Computed values

Task: estimate the PET-OMat-S (machine-learned potential) result for orthorhombic NpPt (No. 63).
Answer: cell volume per atom 22.6 Å3/atom

Q: What does hybrid DFT (HSE06) give for orthorhombic carbon diselenide (CSe2) (No. 64) (remark: doubtful: it includes the strain energy of another functional's geometry)?
A: The formation energy from the elements is 0.72 eV atom⁻¹.

Task: estimate the DFT (PBEsol) result for tetragonal Sr2ErPt4Si3 (No. 115) (using the Sr2ErPt4Ga3 cell parameters).
Answer: magnetization M 0.27 μ_B/atom

Task: estimate the optPBE-vdW result for Yb2FeH6 (Fm-3m) (remark: doubtful).
Answer: direction-averaged hole mass mh (harmonic mean) 7.020 m_e

Task: estimate the DFT (PBEsol) result for tetragonal KBiSe2 (No. 127) (remark: without LO-TO splitting).
Answer: ω_max(Γ) 156 cm^-1

Q: What does RPA@r²SCAN give for WMn2 (Fd-3m)?
A: The formation energy from the elements is -0.06 eV atom⁻¹.

Task: estimate the LDA+SOC result for cubic CoCuSb (No. 216).
Answer: density of electronic states g(E) within roughly 0.2 eV on either side of the Fermi level 0.911 states/eV per atom

Task: estimate the hybrid DFT (HSE06) result for tetragonal Hf4NbN4 (No. 87).
Answer: cell volume per atom 12.5 Å3/atom

Task: estimate the DFT (r2SCAN) result for rhombohedral V4TiC5 (No. 166) (+2% isotropic strain within the (0001) plane).
Answer: strain perpendicular to the (0001) plane -1.039 %

Q: What does DFT (r2SCAN) give for cubic Sc3S4 (No. 220)?
A: The calculated electronic band gap is 0.00 eV.

Task: estimate the DFT (r2SCAN) result for rhombohedral In3Al2P5 (No. 160) (under biaxial strain of -3% in the (11-20) plane, other dimensions fixed).
Answer: calculated electronic band gap 1.13 eV
In the lab, In3Al2P5 (alloy, P63mc) shows a band gap of 2.23 eV (nanostructure, 300 K, photoluminescence).

Task: estimate the PET-OMat-S (machine-learned potential) result for orthorhombic Mg2Co2CuO5 (No. 38) (remark: without LO-TO splitting).
Answer: ω_max(Γ) 728 cm^-1

Task: estimate the DFT (r2SCAN) result for Dy2O3 (P-3m1).
Answer: cell volume per atom 13.6 Å3/atom
In experiments on Dy2O3 (Ia-3), the volume is 15.01 Å³/atom (diffraction).

Task: estimate the SevenNet-l3i5 (machine-learned potential) result for orthorhombic TiRuNi3Al3 (No. 38).
Answer: cell volume per atom 12.9 Å3/atom

Task: estimate the MACE-MPA-0 (machine-learned potential) result for Ti2AlO5 (Cmcm).
Answer: cell volume per atom 11.1 Å3/atom

Q: What does TASK give for C2H10N2O5 (P21212)?
A: The calculated minimum vertical band gap is 4.260 eV.